DFT results

When Ag₂O₃ (space group #43) is calculated with r2SCAN+rVV10, the calculated smallest direct gap is 0.973 eV.
We ran MACE-MPA-0 (machine-learned potential) on Cr2MoVN4 (space group P3m1) and found that its bulk modulus is 312 GPa.
We ran PET-OMat-S (machine-learned potential) on Ti₃MoC₃N (space group #160) and found that its shear modulus (Hill average) is 175.6 GPa, its Young's modulus (Hill average) is 432.7 GPa, its elastic constant C11 is 499.1 GPa, its elastic constant C12 is 146.2 GPa, its elastic constant C13 is 164.4 GPa and its elastic constant C33 is 477.4 GPa.
We ran PET-MAD-S 1.6 (machine-learned potential) on WNb₂C₃ (space group #8) and found that its volume is 11.3 Å³/atom.
We ran BEEF-vdW on Hf2TaNbGe2 (space group Immm) and found that its volume is 18.5 Å³/atom.
When Sr₃ZrAl₂O₉ (space group #164) is calculated with HSEsol, the density of states within about 0.4 eV of the Fermi level is 0.383 states/eV per atom.
When Ga₃NP₂ (space group #44) (biaxially strained by +0.8% in the (001) plane) is calculated with GGA-PBEsol, the volume is 16.9 Å³/atom.
We ran r²SCAN on Rb2CaCl2I2 (space group I4/mmm) (at 4.5 GPa) and found that its static permittivity is 5.5.
We ran WC on B1 MgS (remark: without LO-TO splitting) and found that its top optical phonon is 243 cm-1. When it is measured, the highest zone-centre phonon is 240 cm⁻¹ (infrared spectroscopy).
We ran SevenNet-0+D3(BJ) (machine-learned potential) on RhAlCl₆ (space group #5) and found that its bulk modulus is 17 GPa.
When Si₄C₃Ge (space group #215) (under 6 GPa) is calculated with r²SCAN, the lattice constant a is 4.607 Å, the density is 3.753 g/cm³, the mean distance to the nearest neighbour is 1.971 Å, the shortest distance from Ge to its first shell of neighbours is 2.175 Å, the longest distance from Ge to its first shell of neighbours is 2.175 Å and the change in volume is -3.350 %.
When YScO₄ (space group #8) is calculated with GGA-PBEsol, the energy of formation is -3.00 eV/atom.